Computed values

Crystal  Symmetry  Case  Method  Calculated band gap [eV]  experimental value
Al8AsN7  No. 216  -  DFT-HSE06  0.9  -
Ca3Al2GaSi2NbO14  No. 5  -  DFT-HSE06  5.5  -
ordered Sr0.5Ca0.5RuGe  No. 99  -  vdW-DF3-opt2  0.0  -
AuAlTe2  I-42d  -  HSEsol  1.0  -
ZrTiAs  No. 139  -  r2SCAN+D3(BJ)-ATM  0.0  -
ordered SrRu2SiAs0.5P0.5  No. 38  -  HISS  0.0  -
ordered W0.5Mo0.5S1.75Se0.25  No. 156  -0.75% (0001) biaxial strain  SCAN0  2.1  -
InYTe2  No. 160  -  DFT-HSE06  0.5  -
ordered BeZnTe1.5Se0.5  No. 6  -  DFT-HSE06  2.4  -
HfNb4  No. 166  -  HSE12  0.0  -
CaAlNi4  No. 216  -  HSEsol  0.0  -
Ti4Si3Ge  C2/m  -  DFT-HSE06  0.0  -
ordered Zn0.5Cd0.5S0.5Se0.5  No. 8  -  evGW@r2SCAN  2.6  Zn0.5Cd0.5S0.5Se0.5 (wurtzite, P63mc): band gap 2.43 eV (film, 300 K, optical transmission)
Mo2Al  P-3m1  -  DFT (LDA)  0.0  -
NbW5  No. 164  -  DFT (LDA)  0.0  -
Sb2O2S  No. 11  -  SCAN+rVV10  2.3  -
Pb3Nb2O8  No. 166  constrained to the Ba3Nb2O8 lattice  evGW0@r2SCAN  4.3  unstrained Pb3Nb2O8 (phase not stated): band gap 2.72 eV
CdZn5S4Se2  P3m1  -  DFT-HSE06  1.9  -
TiWSSe3  No. 156  -  DFT-r2SCAN  0.0  -
BaPdSiGe2  No. 107  -  r2SCAN+SOC  0.0  -
Sn2GeSi  P-4m2  -  DFT-HSE06  0.6  -
Hf2TiS2Se4  P3m1  -3% biaxial strain in the (0001) plane  r2SCAN+D3(BJ)  0.0  -
ScHfN  No. 156  -  r2SCAN-L  0.0  -
ordered In0.5Al0.5P0.5As0.5  No. 9  -  DFT-PBEsol  1.2  -
CaSr2As2  No. 164  -  GW (G0W0 from r2SCAN)  1.5  -
YbNi2Si2  No. 139  +1.5% (100) biaxial strain, out-of-plane dimension fixed  DFT-HSE06  0.0  -
BaZn2AgGe  No. 107  constrained to the BaMg2AgGe lattice  DFT-HSE06  0.0  -
Sr3ZnIn2  No. 123  -  DFT-HSE06  0.0  -
Sc2TiInN  P4/mmm  -  optB88-vdW  0.0  -
Ba2TeO  No. 123  -  DFT-HSE06  2.0  Ba2TeO (P4/nmm): band gap 2.93 eV (single crystal, optical absorption edge)
CaNiSn2Ge  No. 107  -  DFT-PBEsol  0.0  -
InGaSSe  P3m1  -0.75% biaxial strain in the (0001) plane  HSE06+D3(BJ)  1.6  -